DFT results

* A15 Cr3Pt [Pm-3n], +0.75% biaxial strain in the (111) plane: r2SCAN cell volume per atom 12.5 A^3/atom [expt.: unstrained Cr3Pt (Pm-3n): volume 13.03 Å³/atom (diffraction)]
* MgPb5Se6 [R32]: MACE-MPA-0 (machine-learned potential) cell volume per atom 35.0 A^3/atom